Q: What does LDA give for NbAs (space group I4₁md)?
A: The single-crystal elastic constant C44 is 95.62 GPa, the VRH Poisson's ratio is 0.275, the aggregate compressional wave velocity VP is 6.191 km s⁻¹, the aggregate shear-wave velocity VS is 3.451 km s⁻¹ and the ΘD (elastic) is 446.8 K.
In experiments on it, the Debye temperature is 450 K (Weyl semimetal phase, single crystal, calorimetric, thermal relaxation calorimetry).

Task: estimate the PET-MAD-S 1.6 (machine-learned potential) result for Cu2HgSiS4 (space group I-4).
Answer: single-crystal elastic constant C44 34.28 GPa

Task: estimate the PBEsol result for Al₂NiRu (space group Fm3̄m).
Answer: single-crystal elastic constant C44 124.3 GPa, VRH Poisson's ratio 0.295, aggregate compressional wave velocity VP 6.702 km s⁻¹, aggregate shear-wave velocity VS 3.611 km s⁻¹ and ΘD (elastic) 517.9 K

Task: estimate the EAM (force field) result for Pd₃PtCo₃W (space group P4̄m2).
Answer: single-crystal elastic constant C44 96.10 GPa, VRH Poisson's ratio 0.400, aggregate compressional wave velocity VP 4.661 km s⁻¹, aggregate shear-wave velocity VS 1.901 km s⁻¹ and ΘD (elastic) 267.7 K

Q: What does SevenNet-l3i5+D3(BJ) (machine-learned potential) give for GaIn₃Se₃S (space group P3m1)?
A: The single-crystal elastic constant C44 is 6.71 GPa.

Q: What does PET-MAD-S 1.6 (machine-learned potential) give for wurtzite BeTe (space group P63mc)?
A: The single-crystal elastic constant C44 is 29.93 GPa.

Task: estimate the PET-OMat-S (machine-learned potential) result for Ru₃Mn (space group P4/mmm).
Answer: single-crystal elastic constant C44 173.1 GPa, VRH Poisson's ratio 0.091, aggregate compressional wave velocity VP 5.193 km s⁻¹, aggregate shear-wave velocity VS 3.482 km s⁻¹ and ΘD (elastic) 478.7 K

Q: What does PET-OMat-S (machine-learned potential) give for NbSiC₂ (space group P3m1)?
A: The single-crystal elastic constant C44 is 21.02 GPa and the VRH Poisson's ratio is 0.358.

Q: What does SevenNet-0 (machine-learned potential) give for W₃TaC₂ (space group P6₃/mmc)?
A: The single-crystal elastic constant C44 is 32.91 GPa.

Task: estimate the SevenNet-0 (machine-learned potential) result for HfSi2C3 (space group P3m1).
Answer: single-crystal elastic constant C44 25.68 GPa, VRH Poisson's ratio 0.367, aggregate compressional wave velocity VP 6.644 km s⁻¹, aggregate shear-wave velocity VS 3.047 km s⁻¹ and ΘD (elastic) 444.7 K

Task: estimate the MACE-MPA-0+D3(BJ) (machine-learned potential) result for GaIn₅N₆ (space group P3m1).
Answer: single-crystal elastic constant C44 49.47 GPa, VRH Poisson's ratio 0.311, estimated Vickers hardness (empirical correlation) 8.187 GPa, aggregate compressional wave velocity VP 5.441 km s⁻¹, aggregate shear-wave velocity VS 2.851 km s⁻¹ and ΘD (elastic) 384.1 K

Q: What does PBE give for purple gold (Al₂Au)?
A: The single-crystal elastic constant C44 is 47.61 GPa, the VRH Poisson's ratio is 0.333, the aggregate compressional wave velocity VP is 4.548 km s⁻¹, the aggregate shear-wave velocity VS is 2.276 km s⁻¹ and the ΘD (elastic) is 285.6 K.
As measured, it has a Debye temperature of 297 K (CaF2 type, calorimetric, from 1.4-4.2 K heat capacity, low-temperature calorimetry).

Q: What does PET-MAD-S 1.6+D3(BJ) (machine-learned potential) give for 1T-HfSe2 (space group P-3m1)?
A: The single-crystal elastic constant C44 is 14.58 GPa and the VRH Poisson's ratio is 0.221.

Task: estimate the Stillinger-Weber (force field) result for Cd₃SeTe₂ (space group I4̄m2).
Answer: single-crystal elastic constant C44 26.68 GPa, VRH Poisson's ratio 0.287, aggregate compressional wave velocity VP 3.611 km s⁻¹, aggregate shear-wave velocity VS 1.972 km s⁻¹ and ΘD (elastic) 206.7 K

Task: estimate the WC result for ZnLa (space group Pm3̄m).
Answer: single-crystal elastic constant C44 38.42 GPa, VRH Poisson's ratio 0.288, aggregate compressional wave velocity VP 3.637 km s⁻¹, aggregate shear-wave velocity VS 1.985 km s⁻¹ and ΘD (elastic) 224.9 K

Task: estimate the MACE-MPA-0 (machine-learned potential) result for Al₃Au₃Ni₂ (space group P4mm).
Answer: single-crystal elastic constant C44 54.83 GPa